DFT results

Al2Ga2PAs3 (space group Fmm2) | r2SCAN meta-GGA | unit-cell parameter a: 7.951 angstrom | b-axis lattice constant: 7.952 angstrom | cell length c: 11.23 angstrom | density ρ: 4.202 g/cc | average nearest-neighbour interatomic distance: 2.407 angstrom | shortest P–X distance (X in the first shell): 2.380 angstrom
CuPdLaY (space group F-43m) | DFT (PBEsol) (remark: without LO-TO splitting) | highest phonon wavenumber at q = 0 (without LO–TO splitting): 131 cm-1
Pt2Mo2Se7Te (space group P3m1), in the unit cell of Zr2Pt2Se7Te | DFT-LDA | near-Fermi-level density of states (DOS, window half-width ≈ 0.4 eV): 0.690 states/eV per atom | maximum site-projected spin moment: 0.000 μB
InAl4CuO8 (space group R3m) | r2SCAN meta-GGA | E_form: -2.57 eV per atom
TaInSe4 (space group P2/c), [100] axis strained uniaxially by +1% | r2SCAN meta-GGA | longest center-to-vertex distance in the In coordination polyhedron: 2.844 angstrom | average lateral strain: -0.287 %
Ni2As (space group P4/nmm) | DFT (PBEsol) | near-Fermi-level density of states (DOS, window half-width ≈ 0.2 eV): 0.863 states/eV per atom | direction-averaged Drude plasma frequency: 4.929 eV | bare in-plane plasma frequency ω_p,ab: 5.134 eV | Drude plasma frequency for light polarized along c: 4.491 eV | direction-averaged ρλ: 7.975 10⁻¹⁶ Ω m² | basal-plane ρλ: 7.617 10⁻¹⁶ Ω m²
BaSrSn2N4 (space group I-4), +0.5% uniaxial strain along [110] | r2SCAN meta-GGA (remark: without LO-TO splitting) | highest phonon wavenumber at q = 0 (without LO–TO splitting): 675 cm-1
Rb2P3N3 (space group Fmmm) | PET-OMAD-S (machine-learned potential) | E_form: 0.09 eV per atom
In2Ru (space group Fddd), pressurized to 3 GPa | r2SCAN meta-GGA | wavenumber of the lowest-lying optical phonon at the Brillouin zone centre (negative if imaginary): 48.22 cm-1
CsCaScF6 (space group P-6) | r2SCAN meta-GGA | wavenumber of the lowest-lying optical phonon at the Brillouin zone centre (negative if imaginary): 71.79 cm-1 | ε_∞ (isotropic average): 2.609 | directionally averaged long-wavelength refractive index: 1.615 | refractive index difference n_e − n_o: 0.066
CsAsO3 (space group Pmmn) | GW (G₀W₀@HSE06) | calculated band-gap energy: 6.26 eV
In4Ba3O9 (space group R-3) | SCAN+rVV10 | calculated band-gap energy: 2.14 eV
In2Ni3Se2 shandite, pressurized to 4 GPa | r2SCAN meta-GGA | wavenumber of the lowest-lying optical phonon at the Brillouin zone centre (negative if imaginary): 82.83 cm-1
GaPtLaAg2 (space group I4mm), in the unit cell of Mg2LaPtGa | r2SCAN meta-GGA | basal-plane resistivity due to electron-phonon scattering at 300 K: 28.67 μΩ cm | phonon contribution to the c-axis resistivity at 300 K: 28.72 μΩ cm | electron-phonon coupling constant λ: 0.397 | electron MFP at 300 K: 7.174 nm
SrZnO2 (space group R-3m), -2% biaxial strain in the (10-10) plane | DFT (PBEsol) (remark: without LO-TO splitting) | highest phonon wavenumber at q = 0 (without LO–TO splitting): 781 cm-1
GeSi6C (space group R3m), [1-100] axis strained uniaxially by +0.8% | HSE06 hybrid DFT | average volume per atom: 18.1 Å3/atom
Pd4Mo (space group I4/m), +3% isotropic strain within the (001) plane | r2SCAN-L | calculated band-gap energy: 0.00 eV
AgCo2Ru (space group P3m1) | PBEsol+SOC | net magnetization: 0.76 μB per atom
HfZrTiS6 (space group R3) | r2SCAN+D3(BJ) | E_form: -1.77 eV per atom
Nb2Ti2ZrHfN6 (space group Amm2) | mBEEF (remark: doubtful: it includes the strain energy of another functional's geometry) | E_form: -1.54 eV per atom
Ir2Y2Mg (space group Immm), pressurized to 1.5 GPa | r2SCAN meta-GGA | wavenumber of the lowest-lying optical phonon at the Brillouin zone centre (negative if imaginary): 95.53 cm-1
TaCrSrBaO6 (space group F-43m), pressurized to 2 GPa | MACE-MPA-0 (machine-learned potential) (remark: not the ground state) | wavenumber of the lowest-lying optical phonon at the Brillouin zone centre (negative if imaginary): 40.44 cm-1
NiAs-type CoS (space group P63/mmc) | TPSS | near-Fermi-level density of states (DOS, window half-width ≈ 0.2 eV): 0.751 states/eV per atom | mean magnitude of the group velocity on the Fermi surface: 3.091 10⁵ m/s
Cu2SrSe2 (space group I4/mmm) | HSE06 hybrid DFT | density ρ: 6.054 g/cc | average nearest-neighbour interatomic distance: 2.672 angstrom | unit-cell parameter a: 3.940 angstrom | cell length c: 13.17 angstrom | average of the 4 shortest interatomic distances from the Se site: 2.522 angstrom
PtSrSb (space group P63/mmc) | PBEsol+SOC | near-Fermi-level density of states (DOS, window half-width ≈ 0.2 eV): 0.732 states/eV per atom
SrMgAsO4F (space group C2/c) | r2SCAN meta-GGA | average volume per atom: 13.0 Å3/atom
AgLaRb2I6 (space group P-3m1) | r2SCAN+D4 | average volume per atom: 44.0 Å3/atom
AlGa3Sb2As2 (space group Pmm2) | DFT (PBEsol) | E_form: -0.20 eV per atom
Al4AgZnAu4Sr2 (space group C2/m), pressurized to 0.5 GPa | DFT (PBEsol) | wavenumber of the lowest-lying optical phonon at the Brillouin zone centre (negative if imaginary): 43.94 cm-1
K2Li2SeTe (space group P4mm), +1.2% uniaxial strain along [110] | DFT (PBEsol) | wavenumber of the lowest-lying optical phonon at the Brillouin zone centre (negative if imaginary): 79.05 cm-1 | ε_∞ (isotropic average): 4.384 | directionally averaged long-wavelength refractive index: 2.094
TaGaO4 (space group F-43m) | HSE06 hybrid DFT | calculated band-gap energy: 6.39 eV [measured: TaGaO4 (P2/c): band gap = 4.61 eV (powder, diffuse reflectance)]
D022 Ni3W | DFT (PBEsol) | average volume per atom: 11.5 Å3/atom